{"formula": "monoclinic Bi₃SbTe₆", "sg": "P2₁/m", "case": "Zr replacing Bi (ZrBi) (site 2 of 3), 1 in every 12 substituted", "xc": "r²SCAN", "a-axis lattice constant [Å]": 13.12, "lattice constant b [Å]": 4.408, "lattice parameter c [Å]": 13.45, "average distance from the impurity site to the 6 nearest atoms [Å]": 2.949, "ΔV/V (per-atom volumes) [%]": -0.564}
{"formula": "orthorhombic AgY₂Se", "sg": "Cmcm", "case": "(0 0 1) face, film 8.3 angstroms in thickness", "xc": "HSE06", "computed energy band gap [eV]": 0.0}
{"formula": "tetragonal IrTa₄", "sg": "I4/m", "case": "(1 0 1) face, film 9.0 angstroms in thickness", "xc": "PBEsol", "D(E) averaged from about 0.2 eV below to about 0.2 eV above EF [states/eV per atom]": 0.887}
{"formula": "tetragonal NiCoV₂Si₂", "sg": "P-4m2", "case": "neutral Co-on-vanadium antisite (Co_V), 24-atom host supercell", "xc": "PBEsol", "remark": "doubtful", "total spin moment ms of the cell [μ_B]": 2.231, "maximum atom-resolved spin moment [μ_B]": 1.590}
{"formula": "Na2UO4", "sg": "Pbam", "case": "N substituting for O (5-fold site), 12.5% N", "xc": "r²SCAN", "remark": "doubtful", "total spin moment ms of the cell [μ_B]": 1}
{"formula": "Mg2Sc6N", "sg": "Fm-3m", "xc": "PBEsol", "Poisson's ratio (Voigt–Reuss–Hill average)": 0.236, "longitudinal sound speed in the polycrystalline material [km/s]": 6.368, "shear sound speed (polycrystalline) [km/s]": 3.743, "elastic-constant Debye temperature TD [K]": 450.7}
{"formula": "tetragonal MnScGe", "sg": "I4/mmm", "case": "(0 0 1) face, film 6.7 angstroms in thickness", "xc": "PET-OMat-S (machine-learned potential)", "surface energy σ [J m⁻²]": 0.7}
{"formula": "VSeSH", "sg": "Pm", "xc": "rev-vdW-DF2", "mean atomic volume [Å^3/atom]": 14}
{"formula": "rhombohedral AlCr₃Mn₂Se₈", "sg": "R-3m", "case": "As replacing Se (AsSe) (next to 3 Cr and 1 Mn), 1 in every 16 substituted", "xc": "PBEsol", "total spin moment ms of the cell [μ_B]": 36.99, "maximum atom-resolved spin moment [μ_B]": 4.063}
{"formula": "Ti2MoGa2", "sg": "P4/mbm", "case": "(101) surface, 12.1 Å film", "xc": "BEEF-vdW", "remark": "doubtful: it includes the strain energy of another functional's geometry", "surface energy σ [J m⁻²]": 2.0}
{"formula": "trigonal PtAs", "sg": "P-3m1", "case": "Ni replacing Pt (NiPt), 1 in every 18 substituted", "xc": "r²SCAN", "a-axis lattice constant [Å]": 3.834, "lattice parameter c [Å]": 6.042, "average distance from the impurity site to the 3 nearest atoms [Å]": 2.305, "ΔV/V (per-atom volumes) [%]": -0.888}
{"formula": "tetragonal Pd₄ZrHf₂As₄", "sg": "I-42m", "xc": "PBEsol", "computed energy band gap [eV]": 0.6}
{"formula": "orthorhombic strontium peroxide", "sg": "Immm", "case": "(1 0 0) face, film 10.5 angstroms in thickness", "xc": "HSE06", "mean NN distance [Å]": 1.815, "vertical distance between the film's topmost and bottommost nuclei [Å]": 8.310, "shortest interatomic distance [Å]": 1.466}
{"formula": "tetragonal Ga₂Mg₄N", "sg": "I4₁/amd", "case": "(1 1 0) face, film 4.5 angstroms in thickness", "xc": "HSE12", "computed energy band gap [eV]": 0.0}
{"formula": "tetragonal AgPd₂Sc₂", "sg": "P4/mbm", "case": "neutral Sc-on-Ag antisite (ScAg), 30-atom host supercell", "xc": "HISS", "D(E) averaged from about 0.4 eV below to about 0.4 eV above EF [states/eV per atom]": 0.551}
{"formula": "Sc3SiSe2", "sg": "Immm", "xc": "r²SCAN+D3(BJ)-ATM", "D(E) averaged from about 0.4 eV below to about 0.4 eV above EF [states/eV per atom]": 0.328}
{"formula": "rhombohedral Ir₆Nb₇", "sg": "R-3m", "case": "(10-11) face, film 13.4 angstroms in thickness", "xc": "r²SCAN", "computed energy band gap [eV]": 0.0}
{"formula": "monoclinic ordered Hf₀.₅Zr₀.₅VSe₄", "sg": "C2/m", "case": "two-dimensional crystal, 2-layer slab", "xc": "r²SCAN", "E_vac − EF [eV]": 5.8}
{"formula": "orthorhombic AlGaPtSc", "sg": "Cmc2₁", "case": "(1 1 0) face, film 11.5 angstroms in thickness", "xc": "PBEsol", "D(E) averaged from about 0.2 eV below to about 0.2 eV above EF [states/eV per atom]": 0.529}
{"formula": "monoclinic Pt₃SnS₈", "sg": "P2/m", "xc": "HSE06+D3", "mean atomic volume [Å^3/atom]": 20}
{"formula": "orthorhombic CoHf₃", "sg": "Cmcm", "case": "neutral missing Hf atom (VHf) (15-fold site), 24-atom host supercell", "xc": "r²SCAN+rVV10", "D(E) averaged from about 0.4 eV below to about 0.4 eV above EF [states/eV per atom]": 1.030}
{"formula": "Fe4Pt5", "sg": "I4/mmm", "case": "(110) surface, 5.7 Å film", "xc": "PBEsol", "surface energy σ [J m⁻²]": 2.6}
{"formula": "orthorhombic Fe₃B₄", "sg": "Immm", "case": "Ga replacing B (GaB) (9-fold site), 1 in every 20 substituted", "xc": "HSE06", "D(E) averaged from about 0.4 eV below to about 0.4 eV above EF [states/eV per atom]": 0.211, "spin polarization near the Fermi level [%]": -37.22, "total spin moment ms of the cell [μ_B]": 45.79, "maximum atom-resolved spin moment [μ_B]": 3.347}
{"formula": "tetragonal Bi₂Mn₂Ba", "sg": "I4/mmm", "xc": "LDA", "remark": "not the ground state", "D(E) averaged from about 0.4 eV below to about 0.4 eV above EF [states/eV per atom]": 0.870, "spin polarization near the Fermi level [%]": -45.65, "maximum atom-resolved spin moment [μ_B]": 4.021, "lab value": "ordered moment = 3.83 μB (ThCr2Si2-type, single crystal, for Mn, 4 K, single-crystal neutron diffraction)"}
{"formula": "NiBiSe", "sg": "P213", "xc": "HSE06", "remark": "doubtful: it includes the strain energy of another functional's geometry", "E_f [eV/atom]": -0.3}
{"formula": "monoclinic Ni₂PdPtGe₄", "sg": "Pm", "xc": "r²SCAN+SOC", "D(E) averaged from about 0.4 eV below to about 0.4 eV above EF [states/eV per atom]": 0.295}
{"formula": "GeAs2Te4", "sg": "R-3m", "case": "W substituting for Ge, 1 in 4", "xc": "rVV10", "remark": "doubtful", "substitutional energy [eV]": 2.3}
{"formula": "zinc indium sulfide", "case": "neutral missing S atom (VS) (next to 3 Zn) in a sheet, 28-atom host supercell", "xc": "HSE06+D3(BJ)", "remark": "doubtful: a hybrid seldom loses a moment, so this one has probably kept a false state from its start", "computed widest DOS gap near the Fermi level EF [eV]": 1.983, "computed energy separation between the highest filled and lowest empty states [eV]": 0.000, "total spin moment ms of the cell [μ_B]": 0.000, "maximum atom-resolved spin moment [μ_B]": 0.000}
{"formula": "monoclinic ZrCaSi₂O₇", "sg": "C2", "case": "Bi replacing Si (BiSi), 1 in every 6 substituted", "xc": "r²SCAN+D3(BJ)-ATM", "computed widest DOS gap near the Fermi level EF [eV]": 3.112, "computed energy separation between the highest filled and lowest empty states [eV]": 0.723}
{"formula": "orthorhombic MgSiN2", "sg": "Pna21", "case": "Mn substituting for Mg, 1 in 8", "xc": "PET-OMat-S (machine-learned potential)", "substitutional energy [eV]": 2.1}
{"formula": "tetragonal PtIr", "sg": "P4/nmm", "case": "(1 0 0) face, film 6.8 angstroms in thickness", "xc": "PBEsol", "E_vac − EF [eV]": 5.1}
{"formula": "tetragonal La₄GeAs₂", "sg": "I-42d", "case": "Bi replacing Ge (BiGe), 1 in every 4 substituted", "xc": "PBEsol", "substitutional energy [eV]": -0.1}